Computed values

According to GGA-PBEsol, Pt$_{2}$MnSc [P4/mmm, No. 123] has a lattice parameter a of 4.061 Å, a lattice parameter c of 3.725 Å, a density of 13.24 g/cm3, an average distance from each atom to its closest neighbor of 2.755 Å, a shortest bond length from Mn to its first coordination sphere of 2.755 Å and a longest Mn–neighbour distance in the first coordination sphere of 2.872 Å.
According to WC, La$_{2}$MgC$_{2}$ [I4/mmm, No. 139] has an average DOS within approximately ±0.2 eV of the Fermi level of 0.825 states/eV per atom.
In the lab, Al0.5In0.5N (alloy, wurtzite, P63mc) shows an optical gap of 2.56 eV (film, sputtered on sapphire, degenerate n-type 10^20-10^21 cm-3, Burstein-Moss shifted). According to evGW0@r²SCAN, InAlN2 [P3m1] has a calculated E$_{g}$ of 2.34 eV.
At the AM05 level, Be4FeSn [F-43m] shows a ΔE$_{f}$ of -0.03 eV/atom.
According to GGA-PBEsol, CuPdCa [Imma, No. 74] (remark: without LO-TO splitting) has a maximum zone-center phonon frequency (no LO-TO splitting) of 241 cm-1.
At the r2SCAN meta-GGA level, CsYCdCl6 [P312] shows a calculated minimum direct energy gap of 4.835 eV.
According to WC, Cr$_{2}$V$_{5}$Ti [I4/mmm, No. 139] (at the lattice parameters of TiV$_{5}$W$_{2}$) has a calculated E$_{g}$ of 0.00 eV.
Experiment gives GeO2 (P42/mnm) a volume of 9.26 Å³/atom (diffraction). According to GGA-PBEsol, germanium dioxide [P6$_{3}$22, No. 182] has a cell volume per atom of 17.6 Å³ per atom.
At the PET-OMat-S (machine-learned potential) level, Cu$_{3}$Cr [Pmmn, No. 59] (-2% (001) biaxial strain) shows an energy difference ΔE with respect to the unstrained lattice of 6.136 meV/atom and an average in-plane normal stress (+ tensile, − compressive) of -3.699 GPa.
At the revTPSS level, TaHfO$_{4}$ [P4/nmm, No. 129] (remark: doubtful: the average over energy may be far from the value at the Fermi level itself, and can even change the other way) shows an average DOS within approximately ±0.4 eV of the Fermi level of 0.664 states/eV per atom.
According to r²SCANh, LiBGeS$_{4}$ [C2, No. 5] has a calculated E$_{g}$ of 2.22 eV.
According to PBEsol+D3(BJ), Cu2CdSiTe4 [C2] has a cell volume per atom of 26.3 Å³ per atom.